Computed values

V (Im-3m, #229) by vdW-DF3-opt2 -> volume 13.1 Å³/atom; vs lab value: volume = 13.78 Å³/atom (diffraction)
Mn2Fe2InGa3 intermetallic (Fmmm, #69) by SevenNet-l3i5 (machine-learned potential) (remark: not the ground state) -> volume 14.1 Å³/atom
ZnCdMg2TeSe3 (Pmm2, #25) by DFT-LDA -> volume 26.8 Å³/atom
GaBP2 (P-4m2), -1.2% biaxial strain in the (110) plane by WC -> volume 15.5 Å³/atom
indium gallium aluminum phosphide InGa2AlP4 (P-42m, #111) by DFT (r2SCAN) -> volume 21.6 Å³/atom
lithium niobium oxide LiNb3O8 (Cm, #8) by PET-OMAD-S (machine-learned potential) -> volume 13.3 Å³/atom; vs lab value: LiNb3O8 (P21/c): volume = 11.40 Å³/atom (diffraction)
Ta2HfAl9 intermetallic (Fmmm, #69) by MACE-MPA-0 (machine-learned potential) -> volume 15.8 Å³/atom
In3Ga2As4Sb (R3m) by DFT (PBEsol) -> volume 27.2 Å³/atom